Calculated properties

2H-PbI2 (P-3m1)
functional: OFR2
calculated energy gap: 2.40 eV
expt.: band gap 2.57 eV (hexagonal)

AlO3Ti (R-3, no. 148), +1% biaxial strain in the (0001) plane, other dimensions held
functional: PBEsol+DMFT
calculated energy gap: 0.00 eV

ordered Hf0.25Zr0.75O2 (I-42m, no. 121)
functional: DFT-LDA
calculated energy gap: 4.05 eV

F6NO2Ru (Cmmm, no. 65)
functional: optPBE-vdW
calculated energy gap: 1.09 eV

CSi3Sn2 (Imm2, no. 44), +1.5% biaxial strain in the (100) plane
functional: mBEEF
calculated energy gap: 0.00 eV

In2GaAlAs3P (Cm), +1% biaxial strain in the (001) plane
functional: DD-RSH-CAM
calculated energy gap: 1.26 eV

CuO3Si (Pmma, no. 51), +3% uniaxial strain along [010]
functional: r2SCAN+D3(BJ)
remark: not the ground state
calculated energy gap: 1.38 eV
expt.: unstrained CuO3Si (dehydrated dioptase, R-3): band gap 3.52 eV (powder, 300 K, UV-VIS reflectance)

CdPSb (C2, no. 5), +1% uniaxial strain along [100]
functional: LMBJ
calculated energy gap: 0.75 eV

C2SiTi (P3m1, no. 156), at 3 GPa
functional: HSE06 hybrid DFT
calculated energy gap: 1.72 eV

CdMgSeTe2Zn (C2, no. 5)
functional: HSE06 hybrid DFT
calculated energy gap: 2.12 eV

orthorhombic AsZn
functional: DFT-LDA
calculated energy gap: 0.18 eV
expt.: band gap 0.9 eV (diffuse reflectance)

AlMo2Ti (F-43m, no. 216)
functional: TPSS
calculated energy gap: 0.00 eV

Ba2O6PbSn (C2/m, no. 12), +2% uniaxial strain along [100]
functional: LMBJ
calculated energy gap: 1.25 eV

Hf3N4Nb (P-6m2, no. 187)
functional: HSE12s
calculated energy gap: 0.00 eV

Hg6S3Se2Te (P31m), on the lattice of Cd6S3Se2Te
functional: M06-2X
calculated energy gap: 2.42 eV

AsCaCdH (P63mc, no. 186), +0.5% uniaxial strain along [11-20]
functional: HSE06 hybrid DFT
calculated energy gap: 1.85 eV

NSnY2 (R-3m, no. 166)
functional: r2SCAN meta-GGA
calculated energy gap: 0.00 eV

LaPt2ScZn (F222, no. 22)
functional: DFT (PBEsol)
calculated energy gap: 0.00 eV

Ir2CrGaO8 (Immm)
functional: DFT (PBEsol)
calculated energy gap: 0.00 eV

ordered La3As1.5P0.5 (Cm, no. 8), +1.5% uniaxial strain along [100], other dimensions held
functional: HSE06 hybrid DFT
calculated energy gap: 0.00 eV

AsNiZn (F-43m, no. 216)
functional: HSE06 hybrid DFT
calculated energy gap: 0.00 eV

ordered KLiCdSe1.5S0.5 (C2, no. 5)
functional: HISS+SOC
calculated energy gap: 2.81 eV

O4SiTi (I41/a, no. 88), on the lattice of ZrSiO4
functional: PBEsol+DMFT
calculated energy gap: 3.54 eV

ordered Hf0.5Ti0.5In0.5Al0.5 (P4mm, no. 99)
functional: HSEsol
calculated energy gap: 0.00 eV

antiperovskite Ca3OSn
functional: HSE06 hybrid DFT
calculated energy gap: 0.43 eV

AsNO (P32, no. 145)
functional: RS-DDH
calculated energy gap: 4.55 eV

AuPt2Zn (Pmm2, no. 25)
functional: WC
calculated energy gap: 0.00 eV

NiAs-type AlAs, -1.2% biaxial strain in the (0001) plane
functional: optB88-vdW
calculated energy gap: 0.00 eV
expt.: unstrained AlAs (F-43m): band gap 2.16 eV (298 K)

CrNb4 (I4/m, no. 87)
functional: r2SCAN meta-GGA
calculated energy gap: 0.00 eV

Hf2Se4Te2Zr (P3m1, no. 156)
functional: HSE12
remark: doubtful
calculated energy gap: 0.23 eV

Pb2CdO2I2 (C2/m)
functional: LDA (VWN)
calculated energy gap: 2.09 eV

ordered AgInSe0.5S1.5 (C2, no. 5)
functional: TPSSh
calculated energy gap: 1.14 eV